Calculated properties

compound, symmetry, case, method, remark, result, lab value
TaVSe5, I4mm, -, GGA-PBE, -, average DOS within approximately ±0.2 eV of the Fermi level 0.629 states/eV per atom; spin polarization near the Fermi level 13.16 %, -
ordered Ga0.25Al0.75P0.5As0.5, Pm, -, GLLB-SC, -, reciprocal of the direction-averaged inverse hole effective mass 0.311 m0, -
CdIn2Te4, P1, -, RPBE, doubtful: it includes the strain energy of another functional's geometry, energy relative to the I-4 ordering 6.558 meV atom⁻¹, -
Ni6GaAl, P4/mmm, -1.5% biaxial strain in the (001) plane, GGA-PBEsol, -, "average DOS within approximately ±0.2 eV of the Fermi level 0.923 states/eV per atom; spin polarization near the Fermi level -37.03 %; largest atomic spin magnetic moment 0.231 μB; strain energy per atom 3.873 meV atom⁻¹; average in-plane normal stress (+ tensile, − compressive) -3.619 GPa", -
ZnGeN2, R3m, -, GGA-PBEsol, without LO-TO splitting, highest optical phonon frequency at Γ 765 1/cm, "ZnGeN2 (Pna21): highest zone-centre phonon 785.9 cm⁻¹ (single crystal, polarized micro-Raman)"
VOCl, -, "isolated sheet, biaxially strained in plane by +1.2%", LDA, -, E_vac − EF 5.4 eV, -
ZrSiO4, P-3m1, -, GGA-PBE, doubtful, formation energy from the elements -2.8 eV per atom, ZrSiO4 (phase not stated): formation enthalpy -2036 kJ/mol (298 K)
Zr2PtNiSn2, R3m, +1.5% uniaxial strain along [1-100], GGA-PBE, -, reciprocal of the direction-averaged inverse hole effective mass 0.573 m0; strain energy per atom 2.319 meV atom⁻¹; applied uniaxial stress (σ > 0 for tension) 2.435 GPa, -
SnSi2Ge3, Imm2, -0.5% uniaxial strain along [001], GFN1-xTB (tight binding), -, strain energy per atom 0.122 meV atom⁻¹; applied uniaxial stress (σ > 0 for tension) -0.305 GPa, -
ordered CsCl0.5Br0.5, P4mm, under biaxial strain of -1.5% in the (001) plane, GGA-PBE, -, electron band mass 0.34 m0, -
ScBiAl2O6, R3, -, GGA-PBEsol, -, reciprocal of the direction-averaged inverse hole effective mass 1.496 m0, -
ScTaGeO, P-6m2, -, MACE-MPA-0 (machine-learned potential), -, elastic tensor component C44 49.82 GPa, -
Li8CeO6, R-3, -, GGA-PBE, -, atomic volume 10 A^3/atom, -
BSbO4, I41/amd, -, GGA-PBEsol, -, wavenumber of the lowest-lying optical phonon at the Brillouin zone centre (negative if imaginary) 135.5 1/cm; average high-frequency dielectric constant 4.530; isotropically averaged refractive index n(λ → ∞) 2.128, -
beta-LiAlO2, -, -, SevenNet-0 (machine-learned potential), -, formation energy from the elements -2.8 eV per atom, "LiAlO2 (γ, P41212): formation enthalpy -1188.7 kJ/mol (298.15 K, solution calorimetry)"
ordered SnS0.25Se0.75, Cm, -, LDA, doubtful: it includes the strain energy of another functional's geometry, energy relative to the Pm ordering 0.944 meV atom⁻¹, -